First-principles data

formula; space group; system; functional; remark; electron affinity [eV]; experiment
HfSSe; No. 156; nanosheet, 3 layers; DFT-r2SCAN; doubtful; 5.02; -
Li3PS4; I-42m; (100) surface, 11.2 Å film; DFT-PBE; -; 3.64; -
SnPt₂S₂Te₂Se₂; -; nanosheet; LAK; -; 4.26; -
(100) GeSi₅ surface; No. 44; 5.8 Å film, hydrogen-capped; DFT-PBEsol; -; 3.41; -
(11-20) Y₂Ni₂SiTe surface; No. 160; 8.6 Å film; DFT-HSE06; -; 2.80; -
(110) chalcopyrite MgSnAs₂ surface; -; 4.3 Å film; DFT-PBEsol; -; 4.20; -
(10-10) Pb₆S₅Se surface; No. 164; 10.9 Å film; DFT-PBEsol; -; 4.10; -
Bi₄Sb₂S₉; -; nanosheet; DFT-PBEsol; -; 5.31; -
rutile HfO2; P42/mnm; (100) surface, 4.9 Å film; HSE06@PBE; -; 3.07; HfO2 (phase not stated): electron affinity = 2.5 eV
r-boron nitride; -; nanosheet, 1 layer; vdW-DF-cx; -; 1.48; BN (cubic, F-43m): electron affinity = -0.3 eV
3C-SiC; F-43m; (110) surface, 13.9 Å film, hydrogen-capped; PBE+D3(BJ); -; 3.39; -
Ga2AlP3; P3m1; (11-20) surface, 7.7 Å film; HSE06@PBE; -; 4.00; -
cristobalite-like GeSe2; I-42d; (110) surface, 6.1 Å film; DFT-PBEsol; -; 4.29; -
(11-20) magnesium germanium nitride surface; No. 156; 8.1 Å film; PBE+D3; -; 4.22; -
wurtzite AlP; P63mc; (10-10) surface, 16.6 Å film; PBE+D3(BJ); -; 3.73; -
wurtzite ZnO; P63mc; (10-10) surface, 11.4 Å film; HSE06@PBE; -; 4.86; electron affinity = 4.6 eV ((10-10) face)
(010) BiSc₂N₃ surface; No. 71; 4.8 Å film; DFT-HSE06; -; 1.42; -
Si2CGe; P3m1; (11-20) surface, 3.4 Å film; DFT-PBE; -; 4.20; -
(010) Ti₂SiTe₆ surface; No. 12; 3.6 Å film; revPBE; -; 4.43; -
WSSe; R3m; sheet, 1 layer; SCAN; doubtful; 4.06; -
Li2CuO2; Immm; (010) surface, 7.4 Å film; DFT-r2SCAN; -; 3.12; -
(100) Sr₂TiSnO₆ surface; No. 87; 11.3 Å film; DFT-PBE; -; 3.50; -
(11-20) MgAl₂N₂ surface; No. 166; 4.5 Å film; DFT-PBE; -; 3.54; -
(100) tetragonal tungsten(VI) oxide surface; No. 130; 8.0 Å film; DFT-PBE; -; 6.70; WO3 (P21/c): electron affinity = 6.4 eV